Simulation summary

Within HISS+SOC, Y₂OBr₂ in C2/m, no. 12 is found to have a calculated E_g^dir of 0.572 eV.
Within optB86b-vdW, MgCdZnTe₃ in Imm2, no. 44 is found to have a calculated E_g^dir of 1.166 eV.
A thin film exposing the (110) face of RaTe (about 13 Å thick) was studied in hybrid DFT (HSE06), where its calculated E_g^dir equals 2.042 eV.
the CdHgS₂ (010) surface in Pmc2₁, no. 26 (14.3 Å film) was studied in hybrid DFT (HSE06), where its calculated E_g^dir equals 1.630 eV.
Within hybrid DFT (HSE06), the Hf₂FePtSb₂ (110) surface in I4̄2d, no. 122 (10.9 Å film) is found to have a calculated E_g^dir of 0.537 eV.
the CuCd₂InSe₄ (010) surface in Cm, no. 8 (10.5 Å film) was studied in hybrid DFT (HSE06), where its calculated E_g^dir equals 1.420 eV. Measurements on bulk CuCd2InSe4 (alloy, F-43m) find a band gap of 1.05 eV.
Cd₂HgTe₃ in Cc, no. 9 was studied in hybrid DFT (HSE06), where its calculated E_g^dir equals 0.948 eV.
Within HSE03, an isolated sheet of HfZrS₂Se₂ in C2/m, no. 12 (1 layer) is found to have a calculated E_g^dir of 1.413 eV and a hole conductivity effective mass (directional harmonic mean) of 0.228 mₑ.
the SrPtH₄ (001) surface in Immm, no. 71 (7.0 Å film) was studied in HSEsol, where its calculated E_g^dir equals 2.964 eV.
Within HISS+SOC, the RaCa₂As₂ (112̄0) surface in P3̄m1, no. 164 (12.2 Å film) is found to have a calculated E_g^dir of 1.697 eV.
rutile MgF₂ was studied in HISS, where its calculated E_g^dir equals 10.72 eV. In experiments on MgF2 (P42/mnm), the band gap is 12.0 eV.
Within HSEsol, the RhAsTe (001) surface in P2₁3, no. 198 (6.2 Å film) is found to have a calculated E_g^dir of 0.802 eV.
Within hybrid DFT (HSE06), the Cd₂HgSeTe₂ (010) surface in Cm, no. 8 (6.8 Å film) is found to have a calculated E_g^dir of 1.943 eV.
Within HLE17, an isolated sheet of AlCl₃ in R3̄, no. 148 (4 layers) is found to have a calculated E_g^dir of 6.350 eV.
Within HSEsol, the Cd₅ZnTe₆ (101̄0) surface in P31m, no. 157 (6.8 Å film) is found to have a calculated E_g^dir of 2.520 eV.
Within sX-LDA, the Mg₂Cd₃S₃Te₂ (112̄0) surface in R3m, no. 160 (6.4 Å film) is found to have a calculated E_g^dir of 2.177 eV.
K2MoO2S2 in C2/c was studied in HSEsol+SOC, where its calculated E_g^dir equals 3.223 eV.
Within HSE06+D3, an isolated sheet of SiTe in Cmc2₁, no. 36 (3 layers) is found to have a calculated E_g^dir of 1.133 eV.
the Cd₃O₂S (010) surface in Cc, no. 9 (5.7 Å film) was studied in HSEsol, where its calculated E_g^dir equals 2.450 eV.
Within TASK, RbC in Pnma, no. 62 is found to have a calculated E_g^dir of 4.935 eV.
Within HSEsol, the BaAuSbTe₃ (010) surface in P2₁/m, no. 11 (11.1 Å film) is found to have a calculated E_g^dir of 1.274 eV.
Within hybrid DFT (HSE06), the CaLa₂HfO₆ (010) surface in P2₁/c, no. 14 (9.0 Å film) is found to have a calculated E_g^dir of 4.549 eV.
the Hg₂SiTe₄ (101) surface in I4̄2m, no. 121 (16.7 Å film) was studied in DFT (PBEsol), where its calculated E_g^dir equals 1.110 eV.
Within HISS, an isolated sheet of ZrS₂ in R3̄m, no. 166 (2 layers) is found to have a calculated E_g^dir of 3.079 eV and a hole conductivity effective mass (directional harmonic mean) of 0.285 mₑ.